First-principles data

compound & symmetry & case & functional & remark & result & observed \\
\hline
VO2⁻ formation by electron attachment to gas-phase VO2F with loss of a neutral fluorine atom & - & - & r²SCAN-D4//ωB97X-D3(BJ) & not checked against measurements & minimum energy thermochemically required for the reaction at 0 K 3.88 eV & - \\
the reaction Al(C2H5)3F* + IrF5* → Al(C2H5)2F* + Ir(C2H5)F5* on Al/Ir-terminated IrAl(110) & - & - & rev-vdW-DF2 & this method missed its lab check; a bond is so stretched that an adsorbate may be little more than its pieces; a lower path, on which other bonds change too, may exist; a lower minimum lies just before the saddle; only an estimate, as no saddle converged; further bonds break past the saddle & E_act vs. separately adsorbed reactants 2.21 eV & - \\
rock-salt LuBi & Fm-3m & - & DFT-PBEsol & without dispersion, so weakly bound layers or chains may lie too far apart & lattice constant a 6.133 Å & a = 6.16 Å \\
underdense amorphous InGaZnO4 of density 4.75 g/cm³ & - & O atom (bonded to 2 Ga and 1 Zn at 1.86 to 1.91 Å), no defects, quench #3 & HSE06 on r²SCAN geometries & such values missed their lab check; a learned potential made the glass & C_Q (e²qQ/h) of ¹⁷O 4.76 MHz & - \\
uncovered (110) face of tungsten & - & C atom (bonded to 3 H and O; one of 4 alike) of intact adsorbed Hf(OMe)4, coverage 0.88 × 10¹⁴ cm⁻² & RPBE ΔSCF on r²SCAN+rVV10 geometries & its lab check passed, but had no case like this & C 1s core-level binding energy (CLBE, Fermi-level reference, aligned to one measured peak) 286.05 eV & - \\
fluorine on oxygen's site in a stack of monoclinic HfO2(010) sandwiched between TiN(001) electrodes with 7.5 more oxygen atoms per nm² & - & in m-HfO2, 7.4 Å from the outermost atomic plane of the electrode at interface 1, coordinated by 3 Hf, 9.4×10¹³ cm⁻² & DFT-HSE06 & one site in one model & formal charge state of the defect at the electrode's E_F 1 e; ΔN_Bader of the electrode due to the defect (positive for electrons gained) 0.38; d_min of the F atom (bond to Hf) 2.15 Å; Bader charge on F -0.82 e & - \\
one F atom replacing one O atom in amorphous In-Ga-Zn oxide (In:Ga:Zn atomic ratio 5:1:6) & - & O site, original bond lengths Zn–O 1.97 Å, In–O 2.05 Å, In–O 2.12 Å, Zn–O 2.33 Å & DD-PBE0 & a learned potential made the glass; not checked against measurements; one site in one model & O vacancy filling energy relative to ½F2 (q = 0 empty, q = +1 filled, E_F at the CBM, negative if exothermic) -3.85 eV; O vacancy filling energy relative to ½F2 (q = +2 empty, q = +1 filled, E_F at the CBM, negative if exothermic) -4.26 eV & - \\
α-aluminum oxide & R-3c, No. 167 & Cu_i center, charge +3, spin 1, about S6 symmetry, nucleus: Cu with 6 O at 1.92 Å, part of the defect and with the most spin & r²SCAN on HSE06 geometries & transition-metal guests' couplings missed their lab check; the orbital term is left out, and may be large & ⁶³Cu anisotropic HFCC T with A∥ = A_iso + 2T -7.91 MHz & - \\